Computed values

ordered Cd0.25Hg0.75S0.5Te0.5 (R3m), (11-20) surface plane, 4.4 Å thin film by HISS → ionization potential 6.10 eV
ScAsSe (Pnma), (001) surface plane, 9.0 Å thin film by LDA → ionization potential 4.95 eV
LaBrI2 (Cmcm), freestanding sheet, number of layers: 1 by MACE-MPA-0+D3(BJ) (machine-learned potential) → formation enthalpy -2.01 eV per atom
lanthanum thallium iodide (LaTlI), neutral V_La in a sheet, simulation box of 24 atoms by HSE06 (remark: doubtful) → work function φ 4.17 eV
Ge2As2Te5 (P-3m1), Pb substituting for Te (next to 3 As), 20% Pb by HSE06 → theoretical E_LUMO − E_HOMO 0.000 eV
strontium gold tin sulfide (SrAu2SnS4) (I222), (100) surface plane, 16.2 Å thin film by vdW-DF2 → theoretical smallest direct gap 1.133 eV
bcc Fe (Im-3m) by LDA → net spin moment 2.01 Bohr magnetons per atom [observed: saturation moment per atom 2.2 μB (bcc)]
MgMnRhPt, (110) film, about 9 Å thick, with Zn for the outermost Mg by GGA-PBEsol → mean NN distance 2.590 Å, distance between the outermost atomic planes 6.637 Å, shortest interatomic distance between a substituted site and the remainder of the film 2.624 Å
calcium thallium iodide (CaTlI3) (P2_1/m) by HSE06 → theoretical smallest direct gap 4.141 eV, harmonic mean of the directional hole effective masses 0.675 m_0
yttrium platinum silicide (Y2Pt5Si2) (P4/mmm), neutral V_Si, 36-atom host supercell, chemical potentials taken from the elemental phases by r2SCAN-L (remark: doubtful: it includes the strain energy of another functional's geometry) → E_f 1.78 eV
L10 FeNi, (110) surface plane, 5.2 Å thin film by WC → work function φ 4.38 eV
ordered Ba0.25Sr0.75O (Amm2) by AM05 → volume 23.6 A^3/atom
ordered Ga0.75Al0.25P0.75Sb0.25 (R3m), neutral V_P (next to 4 Ga), simulation box of 32 atoms by HSE06 (remark: doubtful) → net spin magnetization integrated over the cell 0.500 Bohr magnetons, max. atomic spin moment m_s 0.140 Bohr magnetons
intermetallic VPt3Zn2, (110)-oriented film, ~8 Å slab cut parallel to {110} of the tetragonal parent structure, with Au occupying the outermost Pt sites by GGA-PBEsol → net spin moment 0.11 Bohr magnetons per atom
Zr3S2Se4 (C2/m), freestanding sheet, 3-layer slab by HSE06+D3(BJ) → electron affinity (EA) 5.10 eV
Y5SbSe4 (C2/m), Br_Se (site 2 of 2), substitution level 1/20 by LDA (remark: doubtful: it includes the strain energy of another functional's geometry) → substitution energy E_sub 1.28 eV
strontium silver germanide (SrAgGe3) (I4mm) by PET-OMat-S (machine-learned potential) → volume 22.7 A^3/atom
intermetallic TiPtAu (P4/nmm), (001) surface plane, 8.5 Å thin film by PBEsol+DMFT → maximum long-time d-shell magnetic moment in the paramagnetic phase 0.219 Bohr magnetons, largest instantaneous d-shell magnetic moment 1.587 Bohr magnetons, quasiparticle mass enhancement 1/Z 1.157
SrRh6GeAs3 (P-6m2), neutral V_As, simulation box of 33 atoms by r²SCAN → DOS within ~0.4 eV of E_F 0.463 states/eV per atom
ruthenium chromium oxide (RuCrO4) (Cmmm), (010) surface plane, 9.6 Å thin film by r2SCAN+rVV10 (remark: doubtful) → γ_surf 1.35 J/m²
cubic CaSiO3 perovskite (Pm-3m), Lu_Ca, substitution level 1/8 by rMS-RPBEl (remark: doubtful: it includes the strain energy of another functional's geometry) → substitution energy E_sub 2.65 eV
CsMgAgS2 (Cmme), neutral Mg-on-Ag antisite, 30-atom cell by HISS → theoretical largest E_g near the Fermi energy 2.964 eV, theoretical E_LUMO − E_HOMO 0.268 eV, net spin magnetization integrated over the cell 1 Bohr magnetons, max. atomic spin moment m_s 0.140 Bohr magnetons
WAs2 (C2/m), Se substituting for W, 1 in 12 by mBEEF (remark: doubtful: it includes the strain energy of another functional's geometry) → substitution energy E_sub 2.81 eV
iron thallium sulfide (Fe2TlS2) (I4/mmm), (100) surface plane, 3.6 Å thin film by BEEF-vdW (remark: doubtful: it includes the strain energy of another functional's geometry) → γ_surf 0.79 J/m²